Computed values

At the hybrid DFT (HSE06) level, MgHg₂ZnS₄ (space group I4̄, No. 82) shows a theoretical Eg^dir of 1.98 eV.

According to r2SCAN+rVV10, CuGa₂AsTe₂ (space group I4̄m2, No. 119) has a theoretical Eg^dir of 0.41 eV.

According to hybrid DFT (HSE06), Li8As2Te (space group R-3m) has a theoretical Eg^dir of 2.74 eV and a theoretical SOC-corrected band gap of 1.90 eV.

At the r2SCAN+rVV10 level, ordered Mg₀.₅Cd₀.₅Te (space group P4̄m2, No. 115) shows a theoretical Eg^dir of 2.01 eV.

At the hybrid DFT (HSE06) level, Ba₃AlSbO₇ (space group I4mm, No. 107) shows a theoretical Eg^dir of 3.39 eV, a mass density of 6.37 g/cm^3 and a ΔE vs. competing phases of 76 meV per atom.

According to hybrid DFT (HSE06), La₃BiS₆ (space group R3̄, No. 148) has a theoretical Eg^dir of 3.22 eV.

According to r2SCANh, CaRh₂O₄ (space group Pnma, No. 62) has a theoretical Eg^dir of 2.29 eV and a mass density of 6.85 g/cm^3.

According to r2SCANh, rosiaite-type SrSb₂O₆ has a theoretical Eg^dir of 4.99 eV, a theoretical SOC-corrected band gap of 4.73 eV, a mass density of 5.46 g/cm^3 and a ΔE vs. competing phases of -103 meV per atom. Experiment gives it a band gap of 5.0 eV (powder, optical).

At the hybrid DFT (HSE06) level, CdSiP2 (space group I-42d) shows a theoretical Eg^dir of 1.98 eV and a theoretical SOC-corrected band gap of 1.98 eV. When it is measured, the smallest direct gap is 2.71 eV (300 K, reflectance spectra) and the band gap is 2.25 eV.

At the hybrid DFT (HSE06) level, Rb₂PtAs₂ (space group Cmcm, No. 63) shows a theoretical Eg^dir of 1.20 eV.

At the r2SCAN0 level, BiAl(BO₃)₂ (space group R3̄, No. 148) shows a theoretical Eg^dir of 6.91 eV, a mass density of 5.86 g/cm^3 and a ΔE vs. competing phases of 15 meV per atom.

At the hybrid DFT (HSE06) level, SiSe (space group Cmc2₁, No. 36) shows a theoretical Eg^dir of 1.37 eV.